With r2SCAN+rVV10, we obtain for cesium hexachloroprotactinate(IV) in #225 (remark: the magnetic order is undecided) a largest atomic magnetic moment of 0.92 Bohr magnetons, a saturation magnetization of 0.04 T and an energy of the lowest non-ferromagnetic order relative to the ferromagnetic state of 0.0 meV per magnetic atom.
Calculations on Na4Zn3Ni9O16 in #10 with r²SCAN (remark: the magnetic order is undecided) yield a largest atomic magnetic moment of 1.60 Bohr magnetons, a saturation magnetization of 0.23 T, a magnitude of the spin polarisation P at the Fermi energy of 100 % and an energy of the lowest non-ferromagnetic order relative to the ferromagnetic state of -69 meV per magnetic atom.
With r2SCAN+rVV10, we obtain for Cs2BeMnCl6 in #225 a largest atomic magnetic moment of 4.46 Bohr magnetons, a saturation magnetization of 0.00 T and an energy of the lowest non-ferromagnetic order relative to the ferromagnetic state of -7 meV per magnetic atom.
With r²SCAN, we obtain for NbFePt2 in #123 a largest atomic magnetic moment of 3.33 Bohr magnetons, a saturation magnetization of 0.00 T, a magnitude of the spin polarisation P at the Fermi energy of 0.0 % and an energy of the lowest non-ferromagnetic order relative to the ferromagnetic state of -25.4 meV per magnetic atom.
Calculations on FeGaO2(OH)2 in Pm with r2SCAN+rVV10 yield a largest atomic magnetic moment of 3.83 Bohr magnetons, a saturation magnetization of 0.00 T and an energy of the lowest non-ferromagnetic order relative to the ferromagnetic state of -56.8 meV per magnetic atom.
Calculations on Al2ReN4 in Fd-3m with r²SCAN yield a largest atomic magnetic moment of 0.43 Bohr magnetons, a saturation magnetization of 0.17 T, a magnitude of the spin polarisation P at the Fermi energy of 100 % and an energy of the lowest non-ferromagnetic order relative to the ferromagnetic state of 29.9 meV per magnetic atom.
Calculations on SrOsB4 in #65 with r²SCAN (remark: the magnetic order is undecided) yield a largest atomic magnetic moment of 0.21 Bohr magnetons, a saturation magnetization of 0.00 T, a magnitude of the spin polarisation P at the Fermi energy of 0.0 % and an energy of the lowest non-ferromagnetic order relative to the ferromagnetic state of -4 meV per magnetic atom.
Calculations on ScCr3Se4S2 in #12 with r2SCAN+rVV10 yield a largest atomic magnetic moment of 2.85 Bohr magnetons, a saturation magnetization of 0.00 T and an energy of the lowest non-ferromagnetic order relative to the ferromagnetic state of -2.4 meV per magnetic atom.
With r²SCAN, we obtain for Li3NiH3 in #123 (remark: the magnetic order is undecided) a largest atomic magnetic moment of 0.20 Bohr magnetons, a saturation magnetization of 0.00 T, a magnitude of the spin polarisation P at the Fermi energy of 0.0 % and an energy of the lowest non-ferromagnetic order relative to the ferromagnetic state of -1 meV per magnetic atom.
With r²SCAN, we obtain for La7Cu in #187 (remark: the magnetic order is undecided) a largest atomic magnetic moment of 0.43 Bohr magnetons, a saturation magnetization of 0.04 T, a magnitude of the spin polarisation P at the Fermi energy of 17 % and an energy of the lowest non-ferromagnetic order relative to the ferromagnetic state of 207.2 meV per magnetic atom.
With r²SCAN, we obtain for Fe3GaH in #221 a largest atomic magnetic moment of 2.41 Bohr magnetons, a saturation magnetization of 1.73 T, a magnitude of the spin polarisation P at the Fermi energy of 5 % and an energy of the lowest non-ferromagnetic order relative to the ferromagnetic state of 141 meV per magnetic atom.
With r²SCAN, we obtain for KFeSe2 in I-42d a largest atomic magnetic moment of 3.46 Bohr magnetons and a saturation magnetization of 0.00 T. In experiments on KFeSe2 (C2/c), the ordered moment is 3 μB (powder, for Fe, neutron diffraction).
With r²SCAN, we obtain for InTi4N3 in R-3m (remark: the magnetic order is undecided) a largest atomic magnetic moment of 0.17 Bohr magnetons, a saturation magnetization of 0.03 T, a magnitude of the spin polarisation P at the Fermi energy of 14 % and an energy of the lowest non-ferromagnetic order relative to the ferromagnetic state of 0.0 meV per magnetic atom.
With r²SCAN, we obtain for cobalt phosphorus trisulfide in #12 a largest atomic magnetic moment of 2.45 Bohr magnetons and a saturation magnetization of 0.00 T. As measured, it has an ordered moment of 3.4 μB (monoclinic layered van der Waals, for Co, neutron diffraction).
Calculations on CaY2Al2 in Pmmn with r²SCAN yield a largest atomic magnetic moment of 0.11 Bohr magnetons, a saturation magnetization of 0.01 T, a magnitude of the spin polarisation P at the Fermi energy of 17 % and an energy of the lowest non-ferromagnetic order relative to the ferromagnetic state of 29 meV per magnetic atom.
With r2SCAN+rVV10, we obtain for MnAs2 in I212121 a largest atomic magnetic moment of 4.19 Bohr magnetons, a saturation magnetization of 0.00 T and an energy of the lowest non-ferromagnetic order relative to the ferromagnetic state of -102 meV per magnetic atom.
Calculations on CaMnCdP2 in P21/m with r2SCAN+rVV10 yield a largest atomic magnetic moment of 3.92 Bohr magnetons, a saturation magnetization of 0.00 T and an energy of the lowest non-ferromagnetic order relative to the ferromagnetic state of -279 meV per magnetic atom.
With r²SCAN, we obtain for YZrS in #129 a largest atomic magnetic moment of 0.24 Bohr magnetons, a saturation magnetization of 0.08 T, a magnitude of the spin polarisation P at the Fermi energy of 51 % and an energy of the lowest non-ferromagnetic order relative to the ferromagnetic state of 7 meV per magnetic atom.
With r²SCAN, we obtain for KPt2N in #123 (remark: the magnetic order is undecided) a largest atomic magnetic moment of 0.06 Bohr magnetons, a saturation magnetization of 0.02 T, a magnitude of the spin polarisation P at the Fermi energy of 0.0 % and an energy of the lowest non-ferromagnetic order relative to the ferromagnetic state of 0.2 meV per magnetic atom.
Calculations on SrYSi2 in #38 with r²SCAN yield a largest atomic magnetic moment of 0.07 Bohr magnetons, a saturation magnetization of 0.04 T, a magnitude of the spin polarisation P at the Fermi energy of 14 % and an energy of the lowest non-ferromagnetic order relative to the ferromagnetic state of 4 meV per magnetic atom.
Calculations on cesium chromium trichloride in #221 with r2SCAN+rVV10 yield a largest atomic magnetic moment of 3.55 Bohr magnetons, a saturation magnetization of 0.37 T, a magnitude of the spin polarisation P at the Fermi energy of 100 % and an energy of the lowest non-ferromagnetic order relative to the ferromagnetic state of 35 meV per magnetic atom. As measured, CsCrCl3 (phase not stated) has an ordered moment of 3.2 μB (for Cr, neutron diffraction).
Calculations on Ti2Se2S in Immm with r²SCAN (remark: the magnetic order is undecided) yield a largest atomic magnetic moment of 0.23 Bohr magnetons, a saturation magnetization of 0.00 T, a magnitude of the spin polarisation P at the Fermi energy of 0.0 % and an energy of the lowest non-ferromagnetic order relative to the ferromagnetic state of -0.5 meV per magnetic atom.
With r2SCAN+rVV10, we obtain for V3RhH in #221 a largest atomic magnetic moment of 0.23 Bohr magnetons, a saturation magnetization of 0.22 T, a magnitude of the spin polarisation P at the Fermi energy of 8 % and an energy of the lowest non-ferromagnetic order relative to the ferromagnetic state of 5 meV per magnetic atom.
With r²SCAN, we obtain for Fe2Ge in #57 a largest atomic magnetic moment of 2.79 Bohr magnetons, a saturation magnetization of 1.53 T, a magnitude of the spin polarisation P at the Fermi energy of 58 % and an energy of the lowest non-ferromagnetic order relative to the ferromagnetic state of 26 meV per magnetic atom.
Calculations on Li2RuP2 in #127 with r²SCAN (remark: the magnetic order is undecided) yield a largest atomic magnetic moment of 0.19 Bohr magnetons, a saturation magnetization of 0.00 T, a magnitude of the spin polarisation P at the Fermi energy of 0.0 % and an energy of the lowest non-ferromagnetic order relative to the ferromagnetic state of -2 meV per magnetic atom.
With r²SCAN, we obtain for CeAu4Si12 in Im-3 a largest atomic magnetic moment of 1.00 Bohr magnetons and a magnitude of the spin polarisation P at the Fermi energy of 0.0 %.
Calculations on Ni3CoO4 in #166 with r2SCAN+U yield a largest atomic magnetic moment of 2.58 Bohr magnetons, a saturation magnetization of 0.16 T and an energy of the lowest non-ferromagnetic order relative to the ferromagnetic state of -98 meV per magnetic atom.
Calculations on Li2MnF5 in #12 with r2SCAN+U yield a largest atomic magnetic moment of 3.27 Bohr magnetons, a saturation magnetization of 0.00 T and an energy of the lowest non-ferromagnetic order relative to the ferromagnetic state of -43 meV per magnetic atom.
With r²SCAN, we obtain for Ir3Pt2Be3 in #123 (remark: the magnetic order is undecided) a largest atomic magnetic moment of 0.36 Bohr magnetons, a saturation magnetization of 0.08 T, a magnitude of the spin polarisation P at the Fermi energy of 37 % and an energy of the lowest non-ferromagnetic order relative to the ferromagnetic state of 1 meV per magnetic atom.
Calculations on MgCoAs in #129 with r²SCAN yield a largest atomic magnetic moment of 1.08 Bohr magnetons, a saturation magnetization of 0.00 T, a magnitude of the spin polarisation P at the Fermi energy of 0.0 % and an energy of the lowest non-ferromagnetic order relative to the ferromagnetic state of -18 meV per magnetic atom.
With r²SCAN, we obtain for MAX-phase chromium aluminum carbide a largest atomic magnetic moment of 1.32 Bohr magnetons, a saturation magnetization of 0.00 T, a magnitude of the spin polarisation P at the Fermi energy of 0.0 % and an energy of the lowest non-ferromagnetic order relative to the ferromagnetic state of -75 meV per magnetic atom.
Calculations on Ti3TlC in Pm-3m with r²SCAN yield a largest atomic magnetic moment of 0.27 Bohr magnetons, a saturation magnetization of 0.00 T, a magnitude of the spin polarisation P at the Fermi energy of 0.0 % and an energy of the lowest non-ferromagnetic order relative to the ferromagnetic state of -6 meV per magnetic atom.